rev-vdW-DF2 gives Sc2InGaO6 [P-3m1, trigonal] (+1.6% biaxial strain in the (0001) plane) a calculated minimum direct energy gap of 1.962 eV.
WC gives HfZrO4 [P-4m2] (+3% uniaxial strain along [001]) a calculated minimum direct energy gap of 4.346 eV.
SCAN predicts that Mg4GeSiO8 [F-43m, cubic] (on the lattice of Mg4SnSiO8) has a calculated minimum direct energy gap of 4.133 eV.
DFT (LDA) predicts that Si3C5 [Cm, monoclinic] (remark: doubtful: the gap is so narrow that the bands may be crossed or inverted) has a calculated minimum direct energy gap of 0.143 eV.
GW (G₀W₀@PBE) gives ScYN2 [P3m1, trigonal] a calculated minimum direct energy gap of 2.889 eV.
DFT-PBE gives La2GaScO6 [R-3, rhombohedral] a calculated minimum direct energy gap of 4.481 eV.
HSE06@PBE predicts that CdSnO3 [C2/m, monoclinic] has a calculated minimum direct energy gap of 2.050 eV. As measured, CdSnO3 (Pnma) has a band gap of 3.0 eV (powder).
DFT-PBEsol predicts that PbSe2O5 [P21/c] (-1% uniaxial strain along [010]) has a calculated minimum direct energy gap of 2.994 eV.
PBE+D4 gives HgAlInTe2Se2 [C2, monoclinic] a calculated minimum direct energy gap of 0.809 eV.
DFT-PBE gives rutile GeO2 [P42/mnm] a calculated minimum direct energy gap of 1.264 eV. Experiment gives it a band gap of 4.6 eV (rutile).
DFT-PBEsol gives Li2VNbS6 [R3, rhombohedral] a calculated minimum direct energy gap of 0.702 eV.
HSE06@PBE gives GeSi3 [R3m, rhombohedral] a calculated minimum direct energy gap of 1.778 eV.